DFT (r2SCAN) predicts that Mn substituting for Ni in Fe2NiZnN [P4/mmm] (25% Mn) has a lattice parameter along the a axis of 3.775 Å, a cell length c of 3.850 Å, a mean distance between the dopant and its 2 nearest neighbours of 1.982 Å and a per-atom volume change ΔV/V$_0$ of 1.464 %.
hybrid DFT (HSE06) gives Pb replacing Mg in Mg$_2$C$_3$ (dimagnesium tricarbide) [No. 12] (x_Pb = 4.17%) a lattice parameter along the a axis of 4.843 Å, a length of lattice vector b of 4.716 Å, a cell length c of 5.060 Å, a mean distance between the dopant and its 6 nearest neighbours of 2.591 Å and a per-atom volume change ΔV/V$_0$ of 2.903 %.
DFT (r2SCAN) gives Pb substituting for In (site 6 of 6) in In8P3As5 [Cm] (1 in 16) a lattice parameter along the a axis of 14.86 Å, a length of lattice vector b of 8.570 Å, a cell length c of 7.423 Å, a mean distance between the dopant and its 4 nearest neighbours of 2.742 Å and a per-atom volume change ΔV/V$_0$ of 1.572 %.
DFT (r2SCAN) predicts that Ge replacing Al (site 1 of 2) in Al$_3$GaIn$_2$Sb$_6$ [No. 1] (site fraction 1/9) has a lattice parameter along the a axis of 6.313 Å, a length of lattice vector b of 7.724 Å, a cell length c of 8.907 Å and a per-atom volume change ΔV/V$_0$ of 0.964 %.
DFT (r2SCAN) gives Ag replacing In (9-fold site) in In$_3$Sr$_2$ [No. 12] (site fraction 1/18) a lattice parameter along the a axis of 11.06 Å, a length of lattice vector b of 11.18 Å, a cell length c of 5.209 Å, a mean distance between the dopant and its 9 nearest neighbours of 3.304 Å and a per-atom volume change ΔV/V$_0$ of -0.931 %.
DFT (PBEsol) gives calcite-type FeBO3 [R-3c] a lattice parameter along the a axis of 4.609 Å and a cell length c of 14.35 Å. Experimentally, FeBO3 (R-3c) has a = 4.626, c = 14.496 Å (calcite structure).
DFT (r2SCAN) gives Ti replacing Sn in Ba$_3$O$_9$ScSn$_2$ [No. 164] (site fraction 1/6) a lattice parameter along the a axis of 5.848 Å, a cell length c of 7.168 Å, a mean distance between the dopant and its 6 nearest neighbours of 1.989 Å and a per-atom volume change ΔV/V$_0$ of -1.044 %.
DFT (r2SCAN) gives F replacing S in NbS (niobium(II) sulfide) [No. 164] (site fraction 1/18) a lattice parameter along the a axis of 3.286 Å, a cell length c of 6.685 Å and a per-atom volume change ΔV/V$_0$ of 0.108 %.
DFT (r2SCAN) gives Au replacing Cu (site 2 of 2) in AlCu$_3$ [No. 59] (site fraction 1/24) a lattice parameter along the a axis of 4.213 Å, a length of lattice vector b of 5.189 Å, a cell length c of 4.487 Å, a mean distance between the dopant and its 12 nearest neighbours of 2.646 Å and a per-atom volume change ΔV/V$_0$ of 1.772 %.
hybrid DFT (HSE06) gives Ga replacing Al in AlCdSbSe [No. 160] (x_Ga = 6.25%) a lattice parameter along the a axis of 4.351 Å, a cell length c of 21.25 Å, a mean distance between the dopant and its 4 nearest neighbours of 2.604 Å and a per-atom volume change ΔV/V$_0$ of -0.015 %.
DFT (r2SCAN) predicts that LaO$_6$OsRb$_2$ [No. 225] has a lattice parameter along the a axis of 8.568 Å.
DFT (r2SCAN) gives P replacing O in OY$_3$ [No. 167] (site fraction 1/8) a lattice parameter along the a axis of 6.255 Å, a cell length c of 17.12 Å, a mean distance between the dopant and its 6 nearest neighbours of 2.699 Å and a per-atom volume change ΔV/V$_0$ of 3.598 %.
DFT (PBEsol) gives a (010) thin film of CN (≈11-Å-thick layer) a lattice parameter along the a axis of 2.361 Å, a length of lattice vector b of 3.928 Å, a mean NN distance of 1.410 Å and a vertical distance between the top and bottom atoms of 8.704 Å.
DFT (r2SCAN) predicts that Si replacing P (site 3 of 4) in Al$_3$Ga$_4$P$_7$ [No. 119] (x_Si = 7.14%) has a lattice parameter along the a axis of 3.852 Å, a cell length c of 38.80 Å, a mean distance between the dopant and its 4 nearest neighbours of 2.423 Å and a per-atom volume change ΔV/V$_0$ of 0.823 %.
DFT (r2SCAN) predicts that BLaNi$_3$Pd [No. 191] has a lattice parameter along the a axis of 5.162 Å and a cell length c of 7.162 Å.
DFT (r2SCAN) gives Sn replacing Ge in GeInO$_3$ [No. 162] (site fraction 1/6) a lattice parameter along the a axis of 5.359 Å, a cell length c of 6.063 Å, a mean distance between the dopant and its 3 nearest neighbours of 1.977 Å and a per-atom volume change ΔV/V$_0$ of 2.928 %.
DFT (r2SCAN) gives ordered Mg$_{0.5}$Cd$_{0.25}$Zn$_{0.25}$O [No. 8] a lattice parameter along the a axis of 12.10 Å, a length of lattice vector b of 3.329 Å and a cell length c of 5.798 Å.
DFT (PBEsol) predicts that a (0001) thin film of AuPt$_2$Sn$_4$ (roughly 9 angstroms thick, using the ordered phase's crystallographic axes) has a lattice parameter along the a axis of 4.377 Å, a mean NN distance of 2.728 Å and a vertical distance between the top and bottom atoms of 7.238 Å.
DFT (r2SCAN) gives Cu$_2$Ge$_4$NbV [No. 99] a lattice parameter along the a axis of 3.637 Å and a cell length c of 8.794 Å.
hybrid DFT (HSE06) gives Ge replacing B (site 1 of 6) in AsB$_8$N$_3$P$_4$ [No. 25] (site fraction 1/32) a lattice parameter along the a axis of 3.020 Å, a length of lattice vector b of 6.096 Å, a cell length c of 8.428 Å, a mean distance between the dopant and its 2 nearest neighbours of 2.006 Å and a per-atom volume change ΔV/V$_0$ of 2.079 %.
hybrid DFT (HSE06) gives Sb replacing Al in MgAl$_2$O$_4$ (magnesium aluminium oxide) [No. 141] (site fraction 1/8) a lattice parameter along the a axis of 5.848 Å, a cell length c of 8.212 Å, a mean distance between the dopant and its 6 nearest neighbours of 2.216 Å and a per-atom volume change ΔV/V$_0$ of 6.449 %.
DFT (PBEsol) predicts that Re replacing Mn (site 1 of 2) in Mn$_2$Ti$_3$ [No. 123] (site fraction 1/16) has a lattice parameter along the a axis of 2.967 Å, a cell length c of 15.44 Å, a mean distance between the dopant and its 8 nearest neighbours of 2.599 Å and a per-atom volume change ΔV/V$_0$ of 0.591 %.
DFT (PBEsol) predicts that Al6AuDy2Si4 [No. 166] (remark: not the ground state) has a lattice parameter along the a axis of 4.158 Å, a cell length c of 50.40 Å, a mass per unit volume of 5.257 g/cm3, a mean NN distance of 2.585 Å and a minimum distance between any two atoms of 2.498 Å. As measured, Al6AuDy2Si4 (R-3m) has a = 4.19, c = 50.288 Å (293 K, diffraction).
DFT (PBEsol) gives Fe replacing Co (site 4 of 4) in CoIr [No. 160] (x_Fe = 6.25%) (remark: not the ground state) a lattice parameter along the a axis of 2.634 Å, a cell length c of 49.94 Å, a mean distance between the dopant and its 12 nearest neighbours of 2.607 Å and a per-atom volume change ΔV/V$_0$ of 0.195 %.